DFT results

Formula & Space group & System & observed & Functional & Remark & Result \\
\hline
B6Nb5Ni2Re & Amm2, No. 38 & - & - & r²SCAN & - & total magnetic moment per atom 0.00 Bohr magnetons per atom \\
(210) BaNbO6PbV surface & F-43m, No. 216 & - & - & r²SCAN & - & surface energy 1.11 J/m^2 \\
(20-21) Ni3SiTa2 surface & P6_3/mmc, No. 194 & - & - & r²SCAN & - & surface energy 2.70 J/m^2 \\
O3Sr2Y & Immm, No. 71 & - & - & r2SCAN+rVV10 & - & width of the transparency window above the lowest plasmon 2.84 eV; bandwidth of hyperbolic dispersion 0.00 eV; CIELAB chroma 102; CIE 1976 lightness (L*) 79; a* (CIE 1976 L*a*b*) 5; CIELAB b* 102 \\
(21-30) GaGe6Li surface & P6_1, No. 169 & - & - & r2SCAN+rVV10 & perhaps lowered by a distortion & surface energy 1.04 J/m^2 \\
Al4C11Zr8 & R-3m, No. 166 & spin-orbit: if heavy & - & phonons alone in r2SCAN, at 300 K & - & electron-phonon resistivity ρ_e-ph at room temperature 33.82 micro-ohm cm; conduction-electron mean free path at room temperature calculated with r2SCAN plus any correction for spin-orbit interaction 14.7 nm \\
CuGe2O5 & Pmma, No. 51 & - & - & HSE & - & calculated direct gap E_g^dir 4.28 eV; density ρ 4.35 g/cm^3; energy relative to competing phases 28 meV per atom \\
O4SeTe & Cc, No. 9 & - & O4SeTe (P1): volume = 15.14 Å³/atom (diffraction) & r2SCAN+rVV10 & - & mean atomic volume 15.1 Å3/atom \\
(010) BrIMg2N2Zn2 surface & Pbca, No. 61 & - & - & r2SCAN+rVV10 & - & ionization potential 5.62 eV \\
(11-20) hexagonal cadmium(II) telluride surface & - & - & CdTe (F-43m): ionisation energy = 5.8 eV & r²SCAN & - & ionization potential 5.57 eV \\
Al14Ge2La6Sb19Sn18 & P-3m1, No. 164 & - & - & r²SCAN & - & density ρ 5.09 g/cm^3; energy relative to competing phases 58 meV per atom; cohesive energy 3.57 eV per atom; DOS at the Fermi level 0.12 per eV per atom \\
CsHf2Zr4As3Te6 & C2/m & - & - & GGA-PBEsol & - & ΔE_f -1.07 eV per atom \\